Computed values

crystal & symmetry & case & theory & remark & result & experiment \\
\hline
CdO$_{2}$Zn & P3m1, trigonal & biaxially strained by +2% in the (0001) plane, cell otherwise fixed & DFT-PBEsol & - & mean nearest-neighbour (NN) spacing 2.042 Å; shortest Cd–neighbor distance in the first coordination shell 2.179 Å; maximum first-shell Cd–neighbour separation r$_{max}$ 2.227 Å & - \\
O$_{4}$TiV & Pnc2, orthorhombic & - & DFT (LDA) & - & net spin moment 0.17 Bohr magnetons per atom & - \\
O$_{2}$Sn & P6$_{2}$22, hexagonal & - & DFT-PBEsol & - & calculated E$_{g}$ 1.94 eV & O2Sn (P42/mnm): band gap 3.6 eV (bulk) \\
C$_{3}$GePb$_{4}$ & P-43m, cubic & - & DFT-PBE & - & frequency of the lowest Γ-point optical mode (negative values denote imaginary frequencies) 54.60 cm^-1 & - \\
CoLuSi$_{2}$ & Immm, orthorhombic & - & DFT-PBE & - & largest single-site spin moment (m$_{max}$) 0.000 Bohr magnetons & - \\
GeSe & - & ultrathin sheet & DFT-PBE & - & calculated smallest direct gap 1.137 eV & - \\
w-AsB & - & - & MACE-MPA-0 (machine-learned potential) & - & Voigt–Reuss–Hill shear modulus 81.88 GPa; modulus of elasticity (Hill average) 210.9 GPa; elastic stiffness constant C$_{11}$ 268.7 GPa; elastic stiffness constant C$_{12}$ 114.1 GPa; elastic stiffness constant C$_{13}$ 90.45 GPa; elastic stiffness constant C$_{33}$ 369.7 GPa & AsB (cubic, F-43m): Young's modulus 388 GPa (single crystal); AsB (zincblende, F-43m): shear modulus 128 GPa (single crystal, averaged) \\
MnCo3 & R-3m & -1% biaxial strain in the (0001) plane & revPBE & - & mean density of states in a window of roughly ±0.2 eV centred on E$_{F}$ 1.108 states/eV per atom; average Fermi velocity 2.925 10⁵ m/s; degree of spin polarisation around E$_{F}$ -40.86 %; largest single-site spin moment (m$_{max}$) 2.823 Bohr magnetons & unstrained Co0.75Mn0.25 (alloy, Fm-3m): ordered moment 0.6 μB (for Co, average moment) \\
Ga$_{2}$O$_{6}$Zn$_{3}$ & R3m, rhombohedral & [11-20], [1-100] shear strain component = +4.5% & MACE-MPA-0 (machine-learned potential) & - & energy relative to the unstrained structure 2.653 meV/atom; tangential stress 1.627 GPa & - \\
Ti2WVO8 & Cmmm & - & DFT-PBEsol & not the ground state & ΔH$_{f}$ -2.66 eV atom⁻¹ & - \\
Si$_{4}$Sn & Cm, monoclinic & -0.5% (010) biaxial strain & DFT-PBE & doubtful: the gap is so narrow that the bands may be inverted & hole effective mass (harmonic mean over directions) 0.183 m₀ & - \\
BaO$_{6}$SrTi$_{2}$ & Amm2, orthorhombic & -0.75% uniaxial strain parallel to [001] & DFT (LDA) & - & calculated E$_{g}$ 1.72 eV & Ba0.5Sr0.5TiO3 (alloy, Pm-3m): optical gap 3.96 eV (film) \\
AlCdCuO$_{3}$ & P3m1, trigonal & external pressure of 8 GPa & DFT (LDA) & - & calculated E$_{g}$ 0.00 eV & - \\
VCl2 & C2/m & -3% biaxial strain in the (001) plane & PET-OMat-S+D3(BJ) (machine-learned potential) & doubtful: it relaxed to a cell whose proportions differ from the given one's by over 8% & energy relative to the unstrained structure 10.54 meV/atom; average in-plane stress (tensile positive) -2.894 GPa & - \\
Ge$_{2}$O$_{8}$SiSn & Cmm2, orthorhombic & - & rigid-ion Morse (force field) & - & bulk modulus K 270 GPa & - \\
Ni8GeSi7 & Pm & +3% uniaxial strain along [100] & DFT-PBEsol & - & calculated E$_{g}$ 0.00 eV & - \\